Nd2Tl (P63/mmc): calculated and measured properties

Volume
- calculated, PBE: 31.41 Å³/atom
- calculated, r²SCAN: 31.02 Å³/atom
- experiment: 29.84 Å³/atom (diffraction)